Relaxed structures from a DFT study of interstitial Ar in HfSiO4 (I41/amd)

They can include metastable forms and reference structures, such as a clean host or a free molecule. Learned potentials proposed many of the starting structures, and made any amorphous part.

A periodic cell (ArHf16O64Si16), relaxed in r2SCAN with forces of up to 0.15 eV/Å left:
97
Lattice="6.5812 -6.5812 5.9708 6.5812 6.5812 5.9708 -6.5812 -6.5812 5.9708" pbc="T T T"
O -1.209 -1.665 2.647
O 1.209 -2.007 2.713
Si -0.001 -1.718 3.744
Hf 3.338 1.689 3.715
O 3.341 -2.843 4.143
O 3.225 -0.423 4.07
O 0.026 -0.436 4.755
O -0.059 -2.87 4.878
Hf 0.024 -4.931 5.22
Si 3.278 -1.607 5.204
O 2.064 -4.925 5.633
O -2.01 -4.795 5.555
O 4.455 -4.842 5.56
O 2.072 1.649 5.614
O 4.49 1.618 5.632
O -4.421 -4.83 5.666
O 2.067 -1.635 6.287
O 4.501 -1.573 6.277
Si 3.292 -4.92 6.7
Si -3.126 -4.797 6.709
Hf -0.006 -1.634 6.724
Hf 6.587 -1.604 6.704
Si 3.272 1.645 6.715
Hf 6.513 4.836 6.71
O 0.015 -6.136 7.144
O 6.046 -5.978 7.124
O 6.579 -3.635 7.122
O 6.605 0.431 7.12
O 6.499 2.823 7.094
O -0.009 -3.699 7.161
Ar -4.916 -6.61 7.413
O 3.276 -6.136 7.782
O -2.752 -5.954 7.811
O 3.3 -3.699 7.762
O -3.286 -3.618 7.806
O 3.265 0.437 7.808
O 3.275 2.868 7.787
Hf -3.224 -8.33 8.22
Hf 3.288 -8.213 8.215
Si 0.001 -4.919 8.225
Si 6.425 -4.819 8.218
Hf 3.295 -1.636 8.202
Si 6.573 1.634 8.205
O -1.198 -8.249 8.621
O 1.226 -8.206 8.62
O -1.211 -1.57 8.65
O 1.223 -1.641 8.639
O 5.365 -1.611 8.613
O 7.8 -1.606 8.635
O 7.725 -4.872 9.249
O 1.23 -4.922 9.29
O 5.357 1.627 9.264
O 7.794 1.661 9.277
O -1.16 -4.84 9.368
O 5.308 -4.8 9.371
Si 0.018 -8.215 9.697
Hf 3.27 -4.932 9.704
Si 0.011 -1.608 9.723
Si 6.576 -1.625 9.702
Hf 3.288 1.659 9.717
Hf 9.871 1.656 9.703
O 3.362 -2.871 10.04
O 3.291 -9.41 10.097
O 3.308 -6.992 10.108
O 9.862 -2.842 10.122
O 9.873 -0.408 10.138
O 3.252 -0.436 10.181
O 0.005 -9.423 10.775
O -0.003 -6.99 10.76
O -0.061 -2.842 10.784
O 6.584 -2.832 10.795
O 6.563 -0.414 10.789
O 0.07 -0.422 10.855
Hf -0.047 -11.471 11.205
Si 3.294 -8.204 11.193
Hf 0.003 -4.926 11.192
Hf 6.581 -4.926 11.181
Si 3.287 -1.728 11.181
Si 9.851 -1.635 11.2
O 2.079 -4.924 11.618
O 4.515 -4.948 11.634
O 2.08 -2.056 12.205
O 2.07 -8.185 12.26
O 4.506 -8.194 12.281
O 4.492 -1.656 12.282
O 11.066 -1.67 12.277
O 8.642 -1.624 12.277
Si 3.298 -4.944 12.692
Hf 6.581 -1.632 12.684
O 6.607 -6.143 13.089
O 6.596 -3.711 13.109
O 3.266 -6.148 13.777
O 3.372 -3.758 13.807
Hf 3.285 -8.177 14.194
Si 6.598 -4.934 14.182
O 5.382 -4.962 15.266
O 7.798 -4.93 15.283

A periodic cell (ArHf16O64Si16, charge +2), relaxed in r2SCAN with forces of up to 0.18 eV/Å left:
97
Lattice="6.5812 -6.5812 5.9708 6.5812 6.5812 5.9708 -6.5812 -6.5812 5.9708" pbc="T T T"
O 1.195 -1.848 2.641
O -1.225 -1.738 2.641
Si -0.013 -1.702 3.731
Hf 3.292 1.698 3.826
O 3.217 -0.442 4.04
O 3.322 -2.89 4.15
O -0.012 -0.426 4.744
O 0.007 -2.878 4.841
Hf 0.058 -4.94 5.203
Si 3.269 -1.624 5.19
O 2.104 -4.959 5.627
O 4.541 -4.973 5.649
O -4.434 -4.774 5.568
O -1.982 -4.795 5.557
O 2.066 1.622 5.643
O 4.485 1.615 5.632
O 2.062 -1.628 6.281
O 4.496 -1.605 6.261
Si -3.166 -4.716 6.591
Si 3.307 -4.945 6.719
Hf -0.005 -1.658 6.715
Hf 6.57 -1.636 6.694
Si 3.274 1.623 6.729
Hf 6.508 4.716 6.714
O -0.038 -6.153 7.112
O 6.562 -3.723 7.083
O 6.596 0.378 7.117
O 6.541 2.761 7.092
O 0 -3.717 7.151
O 6.35 -6.147 7.33
Ar -4.94 -6.274 7.453
O -3.068 -6.153 7.574
O 3.306 -6.153 7.806
O -3.29 -3.729 7.84
O 3.274 -3.716 7.768
O 3.285 0.416 7.809
O 3.281 2.852 7.785
Hf -3.235 -8.451 8.206
Hf 3.275 -8.229 8.225
Si -0.034 -4.946 8.201
Hf 3.277 -1.659 8.196
Si 6.588 1.572 8.207
Si 6.441 -4.718 8.326
O -1.224 -8.241 8.609
O 1.208 -8.221 8.607
O 5.359 -1.677 8.609
O 7.79 -1.672 8.627
O 1.21 -1.628 8.637
O -1.222 -1.608 8.655
O -1.268 -4.971 9.272
O 1.168 -4.959 9.292
O 7.707 -4.779 9.35
O 5.375 1.604 9.263
O 7.812 1.623 9.272
O 5.256 -4.804 9.359
Si -0.001 -8.226 9.677
Hf 3.217 -4.942 9.714
Si 0.003 -1.625 9.728
Si 6.569 -1.649 9.703
Hf 3.313 1.649 9.655
Hf 9.869 1.597 9.718
O 3.292 -9.43 10.082
O 3.282 -7.007 10.12
O 3.265 -2.876 10.072
O 9.868 -2.864 10.144
O 9.868 -0.442 10.125
O 3.286 -0.424 10.178
O -0.016 -9.446 10.745
O -0.012 -7.023 10.762
O -0.051 -2.891 10.769
O 6.563 -2.85 10.805
O 6.569 -0.427 10.773
O 0.054 -0.443 10.876
Hf -0.02 -11.463 11.095
Si 3.284 -8.231 11.187
Hf -0.012 -4.987 11.174
Hf 6.541 -4.935 11.235
Si 3.287 -1.703 11.187
Si 9.855 -1.643 11.212
O 2.043 -4.955 11.617
O 4.479 -4.974 11.624
O 2.063 -8.257 12.263
O 4.495 -8.263 12.28
O 2.079 -1.852 12.275
O 4.499 -1.746 12.277
O 11.077 -1.66 12.281
O 8.646 -1.637 12.282
Si 3.267 -5.01 12.681
Hf 6.579 -1.651 12.668
O 6.568 -6.166 13.081
O 6.574 -3.73 13.103
O 3.26 -6.204 13.771
O 3.313 -3.824 13.798
Hf 3.282 -8.217 14.19
Si 6.58 -4.958 14.16
O 7.788 -4.96 15.247
O 5.37 -4.968 15.258

A periodic cell (ArHf16O64Si16, charge -2), relaxed in r2SCAN with forces of up to 0.19 eV/Å left:
97
Lattice="6.5812 -6.5812 5.9708 6.5812 6.5812 5.9708 -6.5812 -6.5812 5.9708" pbc="T T T"
O -1.194 -2.212 2.729
O 1.223 -1.665 2.666
Si -0.007 -1.781 3.733
Hf 3.324 1.625 3.73
O 3.319 -2.879 4.143
O 3.303 -0.45 4.136
O -0.081 -0.465 4.724
O 0.115 -2.898 4.896
Hf 0.007 -4.956 5.218
Si 3.3 -1.662 5.219
O 2.067 -4.859 5.541
O -4.423 -4.866 5.555
O -2.03 -4.927 5.64
O 2.084 1.592 5.638
O 4.518 1.611 5.638
O 4.503 -5.038 5.717
O 4.513 -1.663 6.302
O 2.085 -1.637 6.296
Si 3.186 -4.969 6.704
Si -3.267 -4.935 6.696
Hf 0.009 -1.657 6.708
Hf 6.59 -1.637 6.705
Si 3.297 1.586 6.709
Hf 6.638 4.946 6.738
O 7.073 -6.028 7.023
O 0 -6.151 7.129
O 6.657 -3.664 7.087
O 6.582 0.401 7.134
O 6.669 2.808 7.064
O 0.022 -3.723 7.154
O 2.77 -6.156 7.712
O -3.257 -6.159 7.767
O -3.282 -3.725 7.78
O 3.29 -3.738 7.771
O 3.312 0.375 7.787
O 3.268 2.781 7.792
Hf 3.238 -8.303 8.209
Hf -3.292 -8.23 8.189
Ar 5.057 -6.495 8.219
Si 0.021 -4.942 8.222
Si 6.697 -4.844 8.204
Hf 3.312 -1.672 8.22
Si 6.601 1.641 8.184
O 1.161 -8.272 8.615
O -1.245 -8.235 8.622
O 7.818 -1.661 8.63
O -1.211 -1.649 8.606
O 1.223 -1.646 8.617
O 5.386 -1.639 8.639
O -1.217 -4.959 9.274
O 1.187 -4.878 9.343
O 7.878 -4.89 9.321
O 5.393 1.615 9.278
O 7.82 1.64 9.254
O 5.512 -4.458 9.379
Si -0.033 -8.246 9.699
Hf 3.324 -4.908 9.675
Si 0.002 -1.657 9.695
Si 6.608 -1.65 9.713
Hf 9.885 1.628 9.695
Hf 3.312 1.652 9.684
O 3.225 -9.46 10.123
O 3.294 -7.026 10.101
O 9.919 -2.877 10.105
O 3.292 -2.82 10.098
O 3.315 -0.404 10.127
O 9.867 -0.448 10.122
O -0.026 -9.46 10.77
O -0.011 -7.025 10.77
O -0.024 -2.873 10.758
O -0.001 -0.437 10.764
O 6.614 -0.414 10.77
O 6.68 -2.804 10.854
Hf 0.065 -11.537 11.214
Si 3.286 -8.228 11.18
Hf 0.035 -4.929 11.191
Hf 6.586 -4.899 11.163
Si 9.898 -1.673 11.2
Si 3.332 -1.631 11.189
O 2.089 -4.983 11.62
O 4.525 -4.96 11.614
O 4.513 -8.263 12.255
O 2.084 -8.207 12.276
O 2.143 -1.671 12.28
O 8.668 -1.733 12.257
O 11.098 -1.658 12.284
O 4.558 -1.648 12.253
Si 3.305 -4.959 12.683
Hf 6.614 -1.651 12.697
O 6.58 -6.176 13.086
O 6.573 -3.743 13.104
O 3.315 -6.173 13.77
O 3.316 -3.739 13.761
Hf 3.298 -8.244 14.173
Si 6.578 -4.965 14.174
O 7.801 -4.973 15.244
O 5.367 -4.961 15.263

A periodic cell (ArHf16O64Si16, charge -1, atomic moments summing to 0.7 μB), relaxed in r2SCAN with forces of up to 0.16 eV/Å left:
97
Lattice="6.5812 -6.5812 5.9708 6.5812 6.5812 5.9708 -6.5812 -6.5812 5.9708" pbc="T T T"
O 1.199 -1.669 2.641
O -1.228 -1.724 2.667
Si 0 -1.658 3.731
Hf 3.327 1.66 3.715
O 3.272 -0.412 4.136
O 3.265 -2.84 4.156
O 0.027 -2.857 4.828
O -0.03 -0.427 4.799
Hf 0.039 -4.93 5.216
Si 3.279 -1.621 5.224
O -1.983 -4.859 5.599
O 2.069 -4.938 5.645
O 4.467 -4.85 5.584
O -4.341 -4.493 5.578
O 2.064 1.641 5.628
O 4.493 1.629 5.65
O 2.067 -1.619 6.312
O 4.5 -1.615 6.301
Ar -4.869 -6.486 6.743
Si 3.298 -4.923 6.709
Si -3.14 -4.779 6.722
Hf -0.003 -1.636 6.725
Hf 6.583 -1.647 6.713
Si 3.271 1.638 6.723
Hf 6.5 4.869 6.727
O 0 -3.703 7.148
O 6.583 -3.722 7.143
O 6.594 0.404 7.136
O 6.533 2.816 7.128
O 0.023 -6.137 7.154
O 6.015 -6.131 7.227
O 3.268 -6.132 7.799
O 3.295 -3.701 7.771
O -3.234 -3.622 7.847
O 3.274 0.429 7.815
O 3.26 2.86 7.796
O -2.843 -5.981 7.861
Hf -3.255 -8.232 8.202
Hf 3.295 -8.212 8.207
Si 0.01 -4.915 8.229
Si 6.451 -4.937 8.227
Hf 3.284 -1.637 8.215
Si 6.576 1.616 8.213
O -1.184 -8.225 8.621
O 1.236 -8.21 8.642
O 1.207 -1.655 8.647
O -1.224 -1.605 8.624
O 5.362 -1.62 8.627
O 7.791 -1.635 8.627
O 7.771 -5.014 9.211
O 1.237 -4.909 9.295
O 5.364 1.618 9.283
O 7.8 1.646 9.282
O -1.157 -4.857 9.363
O 5.337 -4.814 9.39
Si 0.014 -8.2 9.709
Hf 3.283 -4.93 9.711
Si -0.021 -1.63 9.719
Si 6.576 -1.639 9.708
Hf 3.295 1.696 9.728
Hf 9.888 1.673 9.708
O 3.382 -2.872 10.03
O 3.354 -9.369 10.055
O 3.309 -6.976 10.124
O 9.832 -2.852 10.133
O 9.86 -0.415 10.136
O 3.205 -0.434 10.211
O -0.011 -9.399 10.794
O 0.004 -6.979 10.776
O -0.08 -2.859 10.782
O 6.599 -2.85 10.793
O -0.025 -0.432 10.812
O 6.578 -0.423 10.788
Hf -0.015 -11.468 11.215
Si 3.299 -8.204 11.189
Hf 0.004 -4.919 11.21
Hf 6.578 -4.928 11.2
Si 3.278 -1.754 11.191
Si 9.831 -1.64 11.204
O 2.082 -4.94 11.62
O 4.513 -4.921 11.649
O 2.09 -2.17 12.206
O 2.076 -8.194 12.262
O 4.51 -8.219 12.274
O 11.032 -1.685 12.288
O 4.498 -1.638 12.27
O 8.62 -1.619 12.281
Si 3.292 -4.92 12.71
Hf 6.571 -1.632 12.705
O 6.597 -6.146 13.102
O 6.599 -3.714 13.116
O 3.274 -6.149 13.772
O 3.362 -3.749 13.832
Hf 3.284 -8.18 14.202
Si 6.594 -4.936 14.191
O 5.374 -4.954 15.26
O 7.801 -4.941 15.282

A periodic cell (ArHf16O64Si16, charge +1, atomic moments summing to 0.9 μB), relaxed in r2SCAN with forces of up to 0.31 eV/Å left:
97
Lattice="6.5812 -6.5812 5.9708 6.5812 6.5812 5.9708 -6.5812 -6.5812 5.9708" pbc="T T T"
O 1.216 -1.676 2.65
O -1.214 -1.643 2.645
Si 0.002 -1.673 3.716
Hf 3.298 1.611 3.72
O 3.3 -2.892 4.144
O 3.302 -0.478 4.109
O -0.012 -2.875 4.8
O -0.013 -0.455 4.788
Hf -0.023 -4.921 5.206
Si 3.288 -1.67 5.219
O -4.522 -4.932 5.619
O -2.1 -4.923 5.634
O 2.183 1.426 5.583
O 4.591 1.518 5.573
O 2.049 -4.953 5.654
O 4.485 -4.93 5.675
O 2.062 -1.663 6.288
O 4.495 -1.655 6.315
Si -3.318 -4.934 6.716
Si 3.268 -4.925 6.73
Hf -0.006 -1.669 6.707
Hf 6.57 -1.655 6.73
Si 3.431 1.49 6.668
Hf 6.578 4.914 6.706
O 6.585 -6.168 7.137
O -0.051 -6.082 7.101
O 0.007 -3.698 7.123
O 6.58 -3.729 7.119
O 6.575 2.842 7.129
O 6.575 0.401 7.16
O 3.619 2.77 7.734
O -3.323 -6.159 7.786
O 3.327 -6.114 7.842
O -3.312 -3.728 7.808
O 3.249 -3.718 7.811
O 3.302 0.377 7.826
Hf -3.305 -8.234 8.218
Hf 3.341 -8.13 8.215
Si -0.008 -4.893 8.213
Si 6.584 -4.941 8.197
Hf 3.281 -1.68 8.223
Si 6.562 1.63 8.212
O -1.222 -8.129 8.621
O 1.203 -8.055 8.643
O 1.205 -1.653 8.62
O -1.225 -1.645 8.619
O 5.354 -1.71 8.657
O 7.786 -1.682 8.652
O -1.222 -4.918 9.269
O 1.214 -4.946 9.279
O 5.368 -4.932 9.285
O 7.781 -4.94 9.299
O 5.358 1.618 9.311
O 7.774 1.641 9.295
Si -0.012 -8.186 9.715
Hf 3.278 -4.937 9.712
Si -0.009 -1.66 9.705
Si 6.573 -1.691 9.735
Hf 3.293 1.61 9.714
Hf 9.809 1.623 9.726
O 3.235 -9.451 10.054
O 3.307 -7.024 10.116
O 3.29 -2.874 10.137
O 3.255 -0.438 10.126
O 9.873 -0.439 10.068
O 9.835 -2.882 10.189
O -0.037 -9.458 10.732
O -0.003 -7.013 10.829
O -0.012 -2.883 10.774
O 0.017 -0.46 10.804
O 6.527 -0.435 10.78
O 6.6 -2.878 10.877
Hf 6.536 -5.024 11.111
Hf -0.028 -11.54 11.221
Si 3.271 -8.26 11.18
Hf 0.036 -4.947 11.19
Si 3.26 -1.65 11.202
Si 9.869 -1.597 11.195
O 4.486 -5.012 11.564
O 2.076 -4.937 11.604
O 2.058 -8.258 12.265
O 4.496 -8.273 12.253
O 2.059 -1.681 12.285
O 4.479 -1.599 12.278
O 11.089 -1.613 12.273
O 8.673 -1.359 12.27
Si 3.291 -4.966 12.679
Hf 6.487 -1.462 12.692
O 6.579 -6.157 13.063
Ar 8.015 -3.502 13.172
O 5.903 -3.803 13.274
O 3.273 -6.18 13.745
O 3.318 -3.744 13.761
Hf 3.272 -8.243 14.179
Si 6.394 -5.092 14.262
O 7.699 -4.979 15.252
O 5.266 -5.16 15.38

A periodic cell (ArHf16O64Si16, charge +1, atomic moments summing to 0.9 μB), relaxed in r2SCAN with forces of up to 0.39 eV/Å left:
97
Lattice="6.5812 -6.5812 5.9708 6.5812 6.5812 5.9708 -6.5812 -6.5812 5.9708" pbc="T T T"
O -1.22 -1.659 2.649
O 1.216 -1.642 2.675
Si -0.013 -1.635 3.743
Hf 3.297 1.614 3.753
O 3.283 -2.837 4.181
O 3.29 -0.426 4.156
O -0.036 -0.411 4.818
O -0.019 -2.823 4.857
Hf -0.046 -4.909 5.243
Si 3.274 -1.615 5.251
O 2.066 -4.945 5.65
O 2.076 1.63 5.639
O 4.493 1.661 5.623
O -2.096 -4.964 5.66
O -4.53 -4.946 5.651
O 4.483 -4.932 5.664
O 4.488 -1.652 6.321
O 2.056 -1.618 6.312
Si -3.309 -5.004 6.717
Si 3.267 -4.939 6.75
Hf -0.002 -1.664 6.715
Hf 6.525 -1.719 6.723
Si 3.289 1.649 6.721
Hf 6.577 4.951 6.712
O -0.008 -6.16 7.127
O 6.601 -6.167 7.117
O 6.544 -3.756 7.092
O 0.021 -3.735 7.149
O 6.55 2.893 7.11
O 6.309 0.488 7.197
O -3.311 -6.202 7.803
O 3.279 -6.155 7.817
O -3.28 -3.813 7.829
O 3.26 -3.712 7.802
O 3.273 0.44 7.806
O 3.267 2.878 7.772
Ar 8.552 0.26 7.883
Hf -3.298 -8.228 8.218
Hf 3.286 -8.23 8.207
Si 0.007 -4.956 8.223
Si 6.591 -4.953 8.193
Hf 3.274 -1.63 8.229
Si 6.421 1.766 8.258
O -1.226 -8.212 8.646
O 1.212 -8.202 8.629
O 7.766 -1.905 8.622
O -1.204 -1.724 8.625
O 5.342 -1.687 8.638
O 1.211 -1.621 8.614
O 5.372 -4.949 9.246
O -1.213 -4.957 9.302
O 1.214 -4.963 9.315
O 7.807 -4.937 9.275
O 5.248 1.742 9.345
O 7.645 1.883 9.375
Si 0.001 -8.211 9.717
Hf 3.301 -4.921 9.68
Si 0.015 -1.661 9.704
Si 6.571 -1.695 9.704
Hf 3.225 1.645 9.711
Hf 9.878 1.747 9.844
O 9.887 -0.415 10.038
O 3.239 -9.45 10.075
O 9.897 -2.867 10.119
O 3.241 -2.839 10.09
O 3.277 -0.419 10.134
O 3.343 -7.005 10.174
O 6.602 -0.415 10.717
O -0.02 -9.441 10.788
O 0.023 -7.016 10.835
O 0.026 -2.872 10.781
O 6.59 -2.858 10.827
O -0.019 -0.435 10.768
Hf -0.008 -11.528 11.194
Si 3.292 -8.276 11.19
Hf -0.013 -4.929 11.209
Hf 6.629 -4.92 11.158
Si 3.28 -1.648 11.196
Si 9.874 -1.612 11.168
O 4.595 -4.658 11.463
O 2.16 -4.929 11.623
O 4.508 -8.431 12.266
O 2.079 -8.326 12.277
O 2.075 -1.67 12.291
O 4.5 -1.67 12.278
O 8.658 -1.607 12.25
O 11.088 -1.61 12.25
Si 3.479 -4.808 12.584
Hf 6.585 -1.643 12.689
O 6.504 -6.142 13.112
O 6.575 -3.71 13.126
O 4.063 -6.174 13.393
O 3.297 -3.787 13.828
Hf 3.376 -8.439 14.165
Si 6.537 -4.919 14.2
O 7.76 -4.95 15.267
O 5.342 -4.887 15.314

A periodic cell (ArHf16O64Si16), relaxed in r2SCAN with forces of up to 0.27 eV/Å left:
97
Lattice="6.5812 -6.5812 5.9708 6.5812 6.5812 5.9708 -6.5812 -6.5812 5.9708" pbc="T T T"
O -1.181 -1.723 2.614
O 1.221 -1.622 2.624
Si 0.019 -1.658 3.708
Hf 3.22 1.641 3.728
O 3.248 -2.859 4.116
O 3.259 -0.429 4.134
O 0.031 -2.868 4.775
O -0.02 -0.431 4.776
Hf -0.027 -4.935 5.223
Si 3.273 -1.651 5.204
O 4.521 -4.817 5.519
O -4.53 -4.915 5.609
O -2.122 -4.917 5.584
O 2.052 1.646 5.641
O 4.486 1.621 5.63
O 2.087 -5.021 5.715
O 2.064 -1.659 6.293
O 4.49 -1.638 6.287
Si -3.318 -4.931 6.692
Si 3.411 -4.948 6.683
Hf -0.01 -1.611 6.689
Hf 6.576 -1.644 6.692
Si 3.281 1.615 6.704
Hf 6.569 4.941 6.697
O -0.13 -3.642 7.04
O 6.59 -6.145 7.114
O -0.265 -6.039 7.112
O 6.567 -3.709 7.138
O 6.583 0.421 7.091
O 6.609 2.847 7.113
O 3.854 -6.15 7.674
O -3.335 -6.157 7.759
O 3.282 -3.752 7.794
O -3.32 -3.717 7.775
O 3.263 0.407 7.782
O 3.318 2.826 7.784
Hf 3.387 -8.312 8.181
Hf -3.319 -8.222 8.184
Si 6.57 -4.931 8.193
Si -0.197 -4.763 8.189
Hf 3.271 -1.651 8.19
Si 6.586 1.626 8.19
Ar 1.689 -6.482 8.467
O 1.12 -8.726 8.617
O -1.26 -8.233 8.601
O -1.237 -1.651 8.621
O 1.198 -1.632 8.62
O 5.35 -1.63 8.612
O 7.785 -1.624 8.6
O 7.777 -4.952 9.279
O -1.355 -4.899 9.298
O 5.395 -4.855 9.325
O 0.982 -4.454 9.309
O 5.361 1.622 9.262
O 7.792 1.619 9.29
Si -0.049 -8.347 9.684
Hf 3.374 -4.881 9.7
Si -0.022 -1.635 9.698
Si 6.572 -1.629 9.685
Hf 3.278 1.641 9.69
Hf 9.865 1.649 9.672
O 3.329 -9.445 10.095
O 3.464 -7.016 10.115
O 3.307 -2.852 10.096
O 9.796 -2.858 10.106
O 3.269 -0.426 10.098
O 9.884 -0.426 10.113
O 0.039 -7.032 10.672
O -0.103 -9.467 10.841
O -0.092 -2.797 10.839
O 6.587 -2.845 10.769
O -0.026 -0.404 10.761
O 6.573 -0.432 10.791
Hf 0.001 -11.523 11.171
Si 3.325 -8.23 11.179
Hf -0.038 -4.889 11.157
Hf 6.567 -4.935 11.179
Si 3.271 -1.636 11.173
Si 9.841 -1.647 11.188
O 2.067 -4.972 11.526
O 4.484 -4.917 11.586
O 2.073 -8.227 12.223
O 2.052 -1.652 12.238
O 4.509 -8.239 12.286
O 4.482 -1.654 12.252
O 11.069 -1.737 12.253
O 8.643 -1.602 12.3
Si 3.252 -4.946 12.653
Hf 6.522 -1.698 12.665
O 6.497 -3.758 13.016
O 6.577 -6.155 13.075
O 3.266 -6.159 13.735
O 3.236 -3.723 13.726
Si 6.567 -4.932 14.145
Hf 3.278 -8.231 14.16
O 5.345 -4.927 15.202
O 7.781 -4.941 15.227

A periodic cell (ArHf16O64Si16), relaxed in r2SCAN with forces of up to 0.19 eV/Å left:
97
Lattice="6.5812 -6.5812 5.9708 6.5812 6.5812 5.9708 -6.5812 -6.5812 5.9708" pbc="T T T"
Ar 1.591 -0.003 2.188
O -1.202 -1.646 2.637
O 1.188 -2.225 2.726
Si 0 -1.781 3.738
Hf 3.351 1.695 3.739
O 3.373 -2.859 4.145
O 3.317 -0.427 4.123
O 0.083 -0.456 4.71
O -0.115 -2.89 4.903
Hf 0.005 -4.946 5.223
Si 3.306 -1.636 5.217
O -2.052 -4.837 5.55
O 2.052 -4.92 5.635
O 4.452 -4.877 5.575
O 2.077 1.634 5.597
O 4.492 1.64 5.628
O -4.489 -5.011 5.737
O 2.076 -1.667 6.283
O 4.51 -1.605 6.306
Si -3.167 -4.926 6.711
Si 3.278 -4.927 6.703
Hf 0 -1.647 6.714
Hf 6.584 -1.596 6.703
Si 3.27 1.641 6.708
Hf 6.531 4.866 6.703
O 0.011 -6.149 7.139
O 6.184 -5.972 7.094
O 6.507 -3.606 7.085
O 6.594 0.436 7.12
O 6.502 2.824 7.067
O -0.008 -3.714 7.166
O -2.753 -6.106 7.747
O 3.271 -6.15 7.777
O -3.287 -3.718 7.803
O 3.286 -3.714 7.785
O 3.272 0.429 7.792
O 3.27 2.861 7.784
Hf -3.196 -8.329 8.211
Hf 3.29 -8.221 8.207
Si -0.006 -4.936 8.221
Si 6.403 -4.752 8.207
Hf 3.292 -1.647 8.209
Si 6.58 1.651 8.2
O -1.176 -8.28 8.611
O 1.237 -8.209 8.613
O -1.214 -1.62 8.635
O 1.217 -1.631 8.627
O 5.358 -1.633 8.63
O 7.797 -1.622 8.64
O 1.214 -4.949 9.295
O 5.267 -4.851 9.339
O 7.645 -4.585 9.308
O 7.793 1.624 9.282
O 5.356 1.652 9.254
O -1.18 -4.862 9.352
Si 0.032 -8.234 9.695
Hf 3.249 -4.939 9.714
Si 0.005 -1.624 9.711
Si 6.572 -1.633 9.711
Hf 3.291 1.642 9.704
Hf 9.871 1.644 9.704
O 3.276 -9.439 10.109
O 3.291 -7.012 10.111
O 3.266 -2.869 10.103
O 9.891 -2.85 10.115
O 3.303 -0.434 10.136
O 9.873 -0.422 10.126
O 0.034 -9.44 10.768
O -0.004 -7.005 10.76
O -0.003 -2.849 10.787
O 6.534 -2.816 10.83
O 0.017 -0.433 10.825
O 6.563 -0.413 10.787
Hf -0.035 -11.504 11.215
Si 3.292 -8.226 11.194
Hf 0 -4.934 11.194
Hf 6.574 -4.911 11.17
Si 3.285 -1.67 11.195
Si 9.864 -1.638 11.194
O 4.508 -4.976 11.62
O 2.071 -4.931 11.626
O 2.075 -8.221 12.272
O 4.503 -8.205 12.28
O 2.074 -1.719 12.281
O 4.505 -1.715 12.273
O 11.078 -1.667 12.272
O 8.65 -1.644 12.265
Si 3.3 -4.97 12.69
Hf 6.583 -1.65 12.68
O 6.602 -6.16 13.078
O 6.61 -3.733 13.103
O 3.272 -6.173 13.774
O 3.353 -3.764 13.777
Hf 3.283 -8.22 14.181
Si 6.6 -4.955 14.178
O 5.379 -4.969 15.254
O 7.805 -4.954 15.278

A periodic cell (ArHf16O64Si16, charge -2), relaxed in r2SCAN with forces of up to 0.16 eV/Å left:
97
Lattice="6.5812 -6.5812 5.9708 6.5812 6.5812 5.9708 -6.5812 -6.5812 5.9708" pbc="T T T"
O -1.218 -1.653 2.627
O 1.216 -1.731 2.712
Si -0.04 -1.656 3.743
Hf 3.284 1.67 3.701
O 3.25 -0.484 4.078
O -0.227 -2.841 4.842
O 0.006 -0.422 4.803
Ar 2.28 -3.031 5.085
Hf 0.002 -4.979 5.23
O 4.489 -4.961 5.636
O 4.578 1.965 5.599
O 2.032 -5.369 5.737
O -4.522 -4.963 5.657
O -2.073 -4.967 5.66
Si 3.341 -0.581 5.703
O 2.016 1.84 5.653
O 4.454 -1.611 6.384
O 2.03 -1.2 6.557
Si 3.35 1.462 6.644
Si 3.278 -5.077 6.722
Si -3.3 -4.977 6.726
Hf 6.525 -1.664 6.717
Hf 6.606 4.905 6.75
Hf -0.028 -1.605 6.759
O 6.578 -6.17 7.149
O -0.04 -6.13 7.092
O 0.064 -3.704 7.12
O 6.564 -3.732 7.119
O 6.635 2.839 7.148
O 6.54 0.412 7.155
O -3.283 -6.166 7.813
O 3.388 -6.241 7.847
O 3.215 -3.8 7.766
O -3.302 -3.731 7.781
O 3.321 2.764 7.778
O 3.379 0.446 8.04
Hf 3.302 -8.358 8.194
Si -0.001 -4.936 8.184
Si 6.575 -4.943 8.206
Si 6.605 1.633 8.231
Hf -3.187 -8.343 8.264
Hf 3.26 -1.676 8.309
O -1.098 -7.947 8.527
O -1.217 -1.667 8.636
O 7.769 -1.645 8.622
O 1.257 -8.249 8.657
O 1.197 -1.674 8.696
O 5.344 -1.721 8.653
O 1.206 -4.997 9.258
O -1.221 -4.907 9.254
O 5.367 -4.922 9.286
O 7.796 -4.928 9.274
O 7.814 1.61 9.322
O 5.405 1.652 9.328
O -2.49 -9.642 9.541
Hf 9.973 1.668 9.573
Si -0.012 -8.211 9.695
Hf 3.287 -5.013 9.677
Si -0.021 -1.657 9.744
Si 6.564 -1.673 9.712
Hf 3.316 1.618 9.724
O 3.303 -9.479 10.131
O 3.318 -7.061 10.121
O 3.249 -2.933 10.148
O 9.832 -2.854 10.062
O 9.921 -0.473 10.078
O 3.307 -0.491 10.204
O -0.004 -9.454 10.753
O -0.07 -7.024 10.816
O 0.031 -2.879 10.798
O 6.579 -2.873 10.797
O 0 -0.458 10.831
O 6.526 -0.457 10.783
Hf -0.014 -11.54 11.193
Si 3.277 -8.259 11.205
Hf -0.025 -4.928 11.184
Hf 6.595 -4.919 11.203
Si 3.276 -1.723 11.248
Si 9.879 -1.666 11.179
O 2.044 -5.11 11.524
O 4.491 -4.97 11.585
O 2.042 -8.25 12.264
O 4.473 -8.22 12.311
O 4.513 -1.76 12.296
O 2.052 -1.66 12.293
O 8.668 -1.682 12.274
O 11.102 -1.688 12.25
Si 3.235 -5.017 12.61
Hf 6.595 -1.629 12.697
O 6.571 -6.124 13.073
O 6.513 -3.691 13.174
O 3.028 -3.785 13.591
O 3.312 -6.193 13.733
Hf 3.266 -8.238 14.19
Si 6.61 -4.952 14.189
O 5.436 -5.194 15.268
O 7.816 -4.931 15.272
